Compound & Symmetry & System & Method & Remark & Result & measured \\
\hline
BaTi$_2$O$_5$ & C2 & - & DFT-HSE06 & - & lattice parameter a 16.85 angstrom; length of lattice vector b 3.913 angstrom; lattice constant c 9.492 angstrom; ρ 5.113 g/cm³; mean nearest-neighbour distance 1.939 angstrom; β (conventional cell) 102.9 deg & a = 16.909, b = 3.937, c = 9.419 Å (single crystal, on the paper's own axes), density 5.2 g/cm³ (monoclinic, single crystal) \\
LiRuF6 & P312 & +3% biaxial strain in the (11-20) plane & DFT-HSE06 & - & lattice parameter a 5.047 angstrom; lattice constant c 4.796 angstrom; ρ 3.568 g/cm³; mean nearest-neighbour distance 1.886 angstrom; shortest Ru nearest-neighbour distance 1.853 angstrom; d$_{max}$ from Ru to its first coordination shell 1.862 angstrom & - \\
Al$_5$AsSb$_4$ & Imm2 & - & DFT-r2SCAN & - & harmonic average of the effective mass of holes over crystal directions 0.312 m₀ & - \\
RbCa$_2$Cl$_5$ & Immm & +2.4% shear strain between [010] and [100] & mBEEF & - & energy relative to the unstrained structure 0.254 meV atom⁻¹; shear stress σ$_s$ 0.148 GPa & - \\
TiW$_3$ & Cmcm & - & DFT-r2SCAN & - & ρ(300 K) 11.6 μΩ cm & - \\
Mg2AsP7 & P1 & - & DFT-r2SCAN & - & formation energy from the elements -0.38 eV atom⁻¹ & - \\
BaBeAsH & P3m1 & - & DFT-r2SCAN & - & lattice parameter a 4.128 angstrom; lattice constant c 5.019 angstrom; ρ 4.982 g/cm³; mean nearest-neighbour distance 1.955 angstrom; As–neighbour distance averaged over the 3 closest atoms 2.423 angstrom & - \\
Ra$_2$LaMoO$_6$ & Fm-3m & - & PET-MAD-S 1.6 (machine-learned potential) & - & compression modulus 107 GPa & - \\
Nb2WAl & Fm-3m & - & PET-OMAD-S (machine-learned potential) & - & lowest ω$_{opt}$(Γ) (< 0 if imaginary) 146.3 cm^-1 & - \\
Cd$_3$Mg$_2$Te$_5$ & Imm2 & - & DFT-r2SCAN & without LO-TO splitting & ω$_{max}$(Γ) 263 cm^-1 & - \\
Ca$_2$MgSnN & P4/mmm & - & DFT-HSE06 & doubtful & mean density of states in a window of roughly ±0.2 eV centred on E$_F$ 0.269 states/eV per atom & - \\
wurtzite BP & - & -3% biaxial strain in the (0001) plane, other dimensions held & DFT (LDA) & - & theoretical direct band gap 2.675 eV & BP (F-43m): smallest direct gap 4.25 eV (film, photo- and electroreflectance) \\
CO$_2$ & C2 & -1% biaxial strain in the (001) plane & DFT-r2SCAN & - & energy relative to the unstrained structure 1.763 meV atom⁻¹; direction-averaged in-plane stress σ$_{ip}$ (positive for tension) -3.123 GPa & - \\
NbMo & Cmmm & - & DFT-HSE06 & - & mean density of states in a window of roughly ±0.2 eV centred on E$_F$ 0.531 states/eV per atom; ⟨v$_F$⟩ 8.758 10⁵ m/s & - \\
TiMoN & P4/nmm & - & DFT-r2SCAN & - & volume per atom 11.8 Å3/atom & - \\
Ti$_2$RuSi$_2$ & Immm & +0.8% biaxial strain in the (001) plane & DFT-PBEsol & - & mean density of states in a window of roughly ±0.2 eV centred on E$_F$ 0.684 states/eV per atom; energy relative to the unstrained structure 2.623 meV atom⁻¹; direction-averaged in-plane stress σ$_{ip}$ (positive for tension) 3.498 GPa & - \\
Sn$_2$Ge$_5$C & Cmm2 & -0.8% biaxial strain in the (100) plane & GFN1-xTB (tight binding) & without LO-TO splitting & ω$_{max}$(Γ) 433 cm^-1 & - \\
GaSb$_2$BP$_4$ & Pm & - & rev-vdW-DF2 & - & theoretical direct band gap 0.859 eV & - \\
Hg$_4$SiGe$_3$ & Pmm2 & - & DFT-PBEsol & - & lowest ω$_{opt}$(Γ) (< 0 if imaginary) 12.46 cm^-1 & - \\
MgGa$_2$Se$_3$Te & P1 & - & SevenNet-0+D3(BJ) (machine-learned potential) & - & lowest ω$_{opt}$(Γ) (< 0 if imaginary) 69.49 cm^-1 & - \\
HfTiNbZn & P4mm & - & SevenNet-l3i5 (machine-learned potential) & - & Voigt–Reuss–Hill shear modulus 27.68 GPa; E$_{Hill}$ 77.02 GPa; C11 136.5 GPa; C12 100.5 GPa; C13 111.8 GPa; C33 149.1 GPa & - \\
Fe$_2$Ni$_3$Pt & P4/mmm & - & PBEsol+SOC & - & mean density of states in a window of roughly ±0.2 eV centred on E$_F$ 1.030 states/eV per atom; largest local magnetic moment (spin contribution) 2.656 μB; maximum absolute local orbital moment 0.059 μB & - \\
OsTeSe & Pmn2$_1$ & on the lattice of FeTeSe & r2SCAN50 & - & theoretical electronic band gap 3.35 eV & - \\
Ni3InSn2 & P6/mmm & -3% biaxial strain in the (0001) plane & PET-OMat-S (machine-learned potential) & - & lowest ω$_{opt}$(Γ) (< 0 if imaginary) 80.82 cm^-1 & - \\